First-principles data

Compound & Space group & Case & Theory & Result & measured \\
\hline
orthorhombic Rh$_{3}$Li$_{4}$Ge & Pmn2$_{1}$, orthorhombic & - & r2SCAN meta-GGA & E$_{f}$ -0.28 eV/atom & - \\
hexagonal AgRbSe & P6$_{3}$/mmc, hexagonal & - & r2SCAN+rVV10 & net magnetization 0.00 μB/atom & - \\
monoclinic Al$_{3}$Co$_{2}$F$_{15}$ & P2/m, monoclinic & - & r2SCAN+U & maximum local magnetic moment 3.13 Bohr magnetons; saturation magnetization 0.00 T; energy by which FM order is favored over the best competing order -105 meV per magnetic atom & - \\
trigonal Pa$_{2}$RaO$_{6}$ & P$\bar{3}$m1, trigonal & - & r2SCAN meta-GGA & net magnetization 0.00 μB/atom & - \\
tetragonal Fe$_{2}$LiNaO$_{4}$ & P4$_{1}$22, tetragonal & - & r2SCAN+U & average volume per atom 9.8 Å³ per atom & - \\
Na2NiO2 & C2/m & - & r2SCAN+rVV10 & shear modulus 40 GPa; Young's modulus of elasticity 103 GPa & - \\
hexagonal BiPbTi$_{2}$ & P$\bar{6}$m2, hexagonal & - & r2SCAN meta-GGA & crystal density 9.03 g/cc; cohesive energy 3.77 eV/atom; electronic density of states at the Fermi level N(E$_{F}$) 0.755 per eV per atom & - \\
Tl3PS4 & P21 & no spin & r2SCAN+rVV10 & crystal density 5.96 g/cc; cohesive energy 3.33 eV/atom & Tl3PS4 (K3PS4 type, Pnma): density = 6.04 g/cm³ (X-ray density, X-ray diffraction) \\
MnF3 & C2/m & - & HSE06 hybrid DFT & computed VBM–CBM gap 3.08 eV & - \\
cubic Laves phase Os$_{2}$U & - & - & DFT (PBE) & net magnetization 0.54 μB/atom & - \\
trigonal Fe$_{3}$MnBaO$_{7}$ & P3, trigonal & - & r2SCAN+U & computed minimum direct band gap 2.19 eV & - \\
monoclinic Zn$_{2}$Se$_{2}$·5H$_{2}$O & C2, monoclinic & - & r2SCAN+D4, harmonic & lowest optical phonon frequency ω$_{opt}$(Γ) in r2SCAN (< 0 if imaginary) 62 cm⁻¹; frequency of the top phonon branch at Γ at the r2SCAN level, ignoring LO-TO splitting 3594 cm⁻¹; r2SCAN minimum phonon frequency ω$_{min}$ over cell-doubling modes (< 0 if imaginary) 21 cm⁻¹; r²SCAN minimum phonon frequency (negative if imaginary, otherwise set to 0) 0 cm⁻¹; max. phonon freq. (r2SCAN) 3616 cm⁻¹; r²SCAN mean phonon frequency 1015 cm⁻¹ & - \\
triclinic V$_{6}$Cr$_{9}$KO$_{20}$ & P$\bar{1}$, triclinic & - & r2SCAN+U & average volume per atom 10.8 Å³ per atom & - \\
tetragonal MnRbP & P4/nmm, tetragonal & - & r2SCAN meta-GGA & maximum local magnetic moment 3.94 Bohr magnetons; saturation magnetization 0.00 T; energy by which FM order is favored over the best competing order -423 meV per magnetic atom & ordered moment = 3.87 μB (powder, for Mn, 12.5 K, neutron diffraction) \\
rhombohedral Hf$_{6}$Pu$_{3}$C$_{5}$ & R$\bar{3}$m, rhombohedral & - & DFT (PBE) & E$_{f}$ -0.62 eV/atom & - \\
orthorhombic HfCs$_{2}$Te$_{2}$Se & Cmc2$_{1}$, orthorhombic & - & HSE06 hybrid DFT & computed minimum direct band gap 1.93 eV & - \\